First-principles data

crystal	symmetry	system	functional	remark	result	expt.
Ta2NbRu3Ni3Cu3	P-1	-	SevenNet-0 (machine-learned potential)	doubtful: it relaxed to a cell whose proportions differ from the given one's by over 8%	shear modulus (Hill average) 27.66 GPa; Young's modulus (Hill average) 79.07 GPa; highest zone-centre vibration of the computed cell 209.8 cm⁻¹; energy of mixing from NbRuNiCu and TaRuNiCu in the Pmmm structure -1.162 meV/atom; Poisson's ratio (Hill average) 0.429; longitudinal speed of sound in a polycrystal 4.460 km/s	-
Lu2YBiO6	R3	-	r2SCAN+rVV10	-	volume 14.3 Å³/atom	-
Sr2Se3	I41md	-	mBEEF	-	theoretical smallest direct gap 1.067 eV	-
AgSeO3	P21/m	+3% biaxial strain in the (001) plane	r2SCAN meta-GGA	without LO-TO splitting	highest zone-center phonon frequency 839 cm-1	-
Cd4ZnS4Te	Imm2	-	r2SCAN meta-GGA	-	formation energy -0.76 eV/atom	-
silver indium telluride (AgInTe2)	I-42m	-1% biaxial strain in the (110) plane	r2SCAN meta-GGA	without LO-TO splitting	highest zone-center phonon frequency 211 cm-1	unstrained AgInTe2 (I-42d): highest zone-centre phonon = 168 cm⁻¹ (far-infrared reflectivity)
Y4Rh4PbSi3	I4mm	-	OFR2	-	density of states within about 0.4 eV of the Fermi level 0.707 states/eV per atom	-
MgGa2Se4	P-42m	-	GGA-PBEsol	-	lowest optical phonon at the zone centre (negative if imaginary) 73.34 cm⁻¹	-
HfGaGe	Imma	-	HSE06 hybrid DFT	-	theoretical band gap 0.00 eV	-
cubic perovskite strontium ferrate(IV)	Pm-3m	-	r2SCAN meta-GGA	-	net magnetic moment 0.78 μB/atom	saturation moment per atom = 0.7 μB (in a saturating field, 4 K, pulsed-field magnetization along [111])
KGeSb	P3m1	-	WC	-	elastic constant C33 36.63 GPa; elastic constant C44 15.38 GPa; Poisson's ratio (Hill average) 0.259; longitudinal speed of sound in a polycrystal 3.515 km/s; transverse speed of sound in a polycrystal 2.005 km/s; elastic Debye temperature 210.0 K	-
MgZr2O5	Cmcm	-	r2SCAN meta-GGA	doubtful: two programs disagree under PBEsol	formation energy -3.50 eV/atom	-
V3Cr	P4/mmm	-	HSE06 hybrid DFT	-	theoretical band gap 0.00 eV	-
Ge6SiC	P3m1	+0.75% biaxial strain in the (0001) plane	HSE06 hybrid DFT	-	density of states within about 0.2 eV of the Fermi level 0.062 states/eV per atom; energy relative to the unstrained cell 1.392 meV/atom; mean in-plane stress, positive in tension 1.462 GPa	-
La2PtPd	Fm-3m	-	OFR2	-	density of states within about 0.2 eV of the Fermi level 0.783 states/eV per atom; mean Fermi velocity 5.221 10⁵ m/s	-
CsAgAsCl6	C2	+1% uniaxial strain along [001]	HSE06 hybrid DFT	doubtful: the average over energy may be far from the value at the Fermi level itself, and can even change the other way	density of states within about 0.2 eV of the Fermi level 0.493 states/eV per atom	-
AlSiS3	P-31m	-	r2SCAN meta-GGA	-	volume 19.3 Å³/atom	-
Pb2GeTe2F2	P-4m2	-	r2SCAN meta-GGA	doubtful: the gap is so narrow that the bands may be crossed or inverted	theoretical smallest direct gap 0.657 eV	-
Sn2TeSe6	P-31m	-	MS0	-	hole mass (harmonic mean over directions) 1.017 m_e	-
Pb2SbAsO4I2	Amm2	-	GGA-PBEsol	-	bulk modulus 49 GPa	-
ZrSi3C4	R3m	-	rev-vdW-DF2	-	hole mass (harmonic mean over directions) 0.706 m_e	-
ZrRhAs	F-43m	-	GGA-PBEsol	-	lowest optical phonon at the zone centre (negative if imaginary) 195.4 cm⁻¹; mean electronic relative permittivity 16.80; mean lattice thermal conductivity at 300 K 22.92 W/(m K); mean lattice thermal conductivity at 300 K with a single isotope of each element 23.48 W/(m K); long-wavelength refractive index (mean over directions) 4.098; birefringence (extraordinary less ordinary index) 0.000	-
In3AlAs3Sb	Pmm2	-	PET-MAD-S 1.6 (machine-learned potential)	-	elastic Debye temperature 247.5 K	-
Si7C	Amm2	-	r2SCAN meta-GGA	-	density 2.482 g/cm³; mean distance to the nearest neighbour 2.144 Å; lattice constant a 3.646 Å; lattice constant b 7.361 Å; lattice constant c 10.40 Å; mean distance from the Si site to its first shell of neighbours 2.267 Å	-